## NaH2ICl8 (C2/m)
r2SCAN with spin–orbit coupling results
r2SCAN gap with the coupling: 2.40 eV

## RaNi2S4 (P21/m)
r2SCAN with spin–orbit coupling results
r2SCAN gap with the coupling: 0.80 eV

## Na3Y3(BO3)4 (P63mc)
r2SCAN with spin–orbit coupling results
r2SCAN gap with the coupling: 3.72 eV

## Rb3Tl2Br5 (C2/m)
r2SCAN with spin–orbit coupling results
r2SCAN gap with the coupling: 3.42 eV

## LaCeN2I (P21/m)
r2SCAN with spin–orbit coupling results
r2SCAN gap with the coupling: 1.43 eV

## RbLa2C6O6N6Cl (P63/m)
r2SCAN with spin–orbit coupling results
r2SCAN gap with the coupling: 4.82 eV

## C5H10N2O7P2 (P-1)
r2SCAN with spin–orbit coupling results
r2SCAN gap with the coupling: 4.95 eV

## Rb4SiO4 (C2/c)
r2SCAN with spin–orbit coupling results
r2SCAN gap with the coupling: 3.23 eV

## Cs2AgBiBr6 double perovskite
r2SCAN with spin–orbit coupling results
r2SCAN gap with the coupling: 1.33 eV
lab value: band gap = 2.05 eV (cubic double perovskite, powder, UV-Vis absorption)

## RbKSn2Sb2 (P3m1)
r2SCAN with spin–orbit coupling results
r2SCAN gap with the coupling: 0.46 eV

## RbK2BiSe3 (P213)
r2SCAN with spin–orbit coupling results
r2SCAN gap with the coupling: 2.15 eV

## AuSeO4 (P-1)
r2SCAN with spin–orbit coupling results
r2SCAN gap with the coupling: 0.33 eV

## KHg(HF2)F4 (P-1)
r2SCAN with spin–orbit coupling results
r2SCAN gap with the coupling: 1.34 eV

## TlLaBr4 (C2/c)
r2SCAN with spin–orbit coupling results
r2SCAN gap with the coupling: 3.75 eV

## CaMg(TeO3)2 (C2/c)
r2SCAN with spin–orbit coupling results
r2SCAN gap with the coupling: 3.53 eV

## GaAl2N3 (Cm)
r2SCAN with spin–orbit coupling results
r2SCAN gap with the coupling: 3.88 eV
lab value: GaAl2N3 (alloy, P63mc): band gap = 4.87 eV (film, optical transmittance and reflectance)

## BeP2O6 (C2221)
r2SCAN with spin–orbit coupling results
r2SCAN gap with the coupling: 6.72 eV

## WMoTe2Se2 (P-6m2)
r2SCAN with spin–orbit coupling results
r2SCAN gap with the coupling: 0.63 eV

## AlVO4 (Cmcm)
r2SCAN with spin–orbit coupling results
r2SCAN gap with the coupling: 3.54 eV

## Cd2PbSb2 (P-3m1)
r2SCAN with spin–orbit coupling results
r2SCAN gap with the coupling: 0.00 eV

## Na4ZnP6O18·6H2O (P-1)
r2SCAN with spin–orbit coupling results
r2SCAN gap with the coupling: 5.85 eV

## SrSnGe2S6 (C2/c)
r2SCAN with spin–orbit coupling results
r2SCAN gap with the coupling: 1.52 eV

## Na6Si2Se7 (C2/c)
r2SCAN with spin–orbit coupling results
r2SCAN gap with the coupling: 2.89 eV

## Mg2CdCl6 (C2/m)
r2SCAN with spin–orbit coupling results
r2SCAN gap with the coupling: 4.89 eV